Calculated properties

crystal	symmetry	functional	remark	bulk modulus [GPa]	measured
V3Cu	Pm-3n	DFT (PBEsol)	-	199	-
HgSbAs	P3m1	hybrid DFT (HSE06)	-	13	-
ordered ZrNiGe0.5Si0.5	P4mm	MACE-MPA-0 (machine-learned potential)	-	154	-
HfNbNiSi3	Amm2	hybrid DFT (HSE06)	-	154	-
ZrPdAg	P4/nmm	hybrid DFT (HSE06)	-	115	-
NiLi7	Fm-3m	DFT (PBEsol)	-	22	-
ZrNb3S8	P-3m1	HSE06+D3(BJ)	-	57	-
CdZn4Se2Te3	R3m	SevenNet-l3i5 (machine-learned potential)	-	46	-
KSbTe2	R-3m	PET-OMat-S (machine-learned potential)	-	26	-
Ti2W2CN	Imm2	DFT (PBEsol)	-	249	-
InSiS3	P-31m	DFT (LDA)	-	36	-
ZrGeO4	Pmn21	rigid-ion Morse (force field)	-	270	ZrGeO4 (I41/a): bulk modulus 238 GPa
CaZnSn	P4/nmm	DFT (PBEsol)	-	49	-
InSn3	I4/mmm	MACE-MPA-0 (machine-learned potential)	-	43	-
θ-Al2O3	C2/m	PET-OMAD-S (machine-learned potential)	-	186	Al2O3 (R-3c): bulk modulus 253.5 GPa (295 K, Voigt-Reuss-Hill average of measured elastic constants)
Rb2SnZn2Te4	C2/m	PET-MAD-S 1.6 (machine-learned potential)	-	21	-
Mg2Lu2Zr	I4/mmm	DFT (PBEsol)	-	52	-
CdZn3Se3Te	Pmm2	DFT (LDA)	-	63	-
ZrPd2Sn	P63/mmc	DFT (PBEsol)	-	159	-
Al3GaO6	Cm	PET-OMAD-S (machine-learned potential)	-	179	-
TiNiB	Cmcm	DFT (PBEsol)	-	223	-
RbScGeBr2Cl4	C2	PET-OMat-S (machine-learned potential)	-	14	-
RhCoPd2As2	P-4m2	DFT (PBEsol)	-	185	-
ordered Sc0.75Ga0.25N	Cmmm	DFT (r2SCAN)	-	213	-
ordered Na0.5K0.5In0.5Ga0.5F3	F-43m	DFT (LDA)	-	61	-
BaSr3Si8	R32	DFT (PBEsol)	-	62	-
ZrPdSi	Pnma	DFT (r2SCAN)	-	172	-
SiTe2	I-42d	DFT (LDA)	doubtful: it relaxed to a cell whose proportions differ from the given one's by over 8%	17	-
Lu3InC6N12	R3	PET-MAD-S 1.6 (machine-learned potential)	-	75	-
TiCu5	Cmmm	MACE-MPA-0 (machine-learned potential)	-	128	-
In4Al3As2Sb5	R3m	MACE-MPA-0 (machine-learned potential)	-	46	-
MgFeGa	I4mm	SevenNet-0 (machine-learned potential)	not the ground state	74	-